Simulation summary

MgGeSe3 [P2_1/m] by r2SCAN+rVV10 (remark: has imaginary modes; without LO-TO splitting) -> highest zone-center phonon frequency 332 cm⁻¹
Ga2MoO4(SeO3)2 [Pnma] by r²SCAN (remark: without LO-TO splitting) -> highest zone-center phonon frequency 997 cm⁻¹
CaLaGa3O7 [Cmm2] by r²SCAN (remark: has imaginary modes; without LO-TO splitting) -> highest zone-center phonon frequency 798 cm⁻¹
cubic spinel CdIn2O4 by r²SCAN (remark: without LO-TO splitting) -> highest zone-center phonon frequency 602 cm⁻¹
SrZrSi3O9 [P-6c2] by r²SCAN (remark: without LO-TO splitting) -> highest zone-center phonon frequency 1114 cm⁻¹
NaHf2VF11 [C2/m] by r2SCAN+U (remark: has imaginary modes; without LO-TO splitting) -> highest zone-center phonon frequency 638 cm⁻¹
Na2Cd3(P2O7)2 [P-1] by r²SCAN (remark: without LO-TO splitting) -> highest zone-center phonon frequency 1189 cm⁻¹
BaMoO4 [I41/amd] by r²SCAN (remark: without LO-TO splitting) -> highest zone-center phonon frequency 924 cm⁻¹ [measured: BaMoO4 (I41/a): highest zone-centre phonon = 892 cm⁻¹ (spontaneous Raman)]
KFeF4 [Cmcm] by r2SCAN+U (remark: without LO-TO splitting) -> highest zone-center phonon frequency 557 cm⁻¹
Ba6PtRu2O12Cl2 [P-3m1] by r²SCAN (remark: without LO-TO splitting) -> highest zone-center phonon frequency 773 cm⁻¹
BaGa2Se4 [Cccm] by r2SCAN+rVV10 (remark: without LO-TO splitting) -> highest zone-center phonon frequency 291 cm⁻¹
Bi3Cu2Sb3O14 [R-3m] by r²SCAN (remark: has imaginary modes; without LO-TO splitting) -> highest zone-center phonon frequency 782 cm⁻¹
B2 CoSi by r²SCAN (remark: without LO-TO splitting) -> highest zone-center phonon frequency 290 cm⁻¹ [measured: CoSi (P213): highest zone-centre phonon = 420 cm⁻¹ (single crystal, infrared reflectivity)]
Gd4GeO8 [Pnma] by r²SCAN (remark: without LO-TO splitting) -> highest zone-center phonon frequency 769 cm⁻¹
Li2WO4(IV) by r²SCAN (remark: without LO-TO splitting) -> highest zone-center phonon frequency 897 cm⁻¹
C7H3KN2O6 [C2/c] by r2SCAN+rVV10 (remark: without LO-TO splitting) -> highest zone-center phonon frequency 3219 cm⁻¹
Li8GeO6 [P6_3cm] by r²SCAN (remark: without LO-TO splitting) -> highest zone-center phonon frequency 783 cm⁻¹
BaTh(PO4)2 [C2/c] by r²SCAN (remark: without LO-TO splitting) -> highest zone-center phonon frequency 1105 cm⁻¹
Nb4SiSe8 [R3m] by r²SCAN (remark: without LO-TO splitting) -> highest zone-center phonon frequency 362 cm⁻¹
Na2Ca3Ta2O9 [R32] by r²SCAN (remark: without LO-TO splitting) -> highest zone-center phonon frequency 832 cm⁻¹
Cr3SnN [P-4m2] by r²SCAN (remark: without LO-TO splitting) -> highest zone-center phonon frequency 556 cm⁻¹
BiAsSe [Pnma] by r2SCAN+rVV10 (remark: without LO-TO splitting) -> highest zone-center phonon frequency 251 cm⁻¹
TlPaGeO5 [C2/c] by r²SCAN (remark: has imaginary modes; without LO-TO splitting) -> highest zone-center phonon frequency 832 cm⁻¹
CuZrF6 [P-1] by r²SCAN (remark: without LO-TO splitting) -> highest zone-center phonon frequency 638 cm⁻¹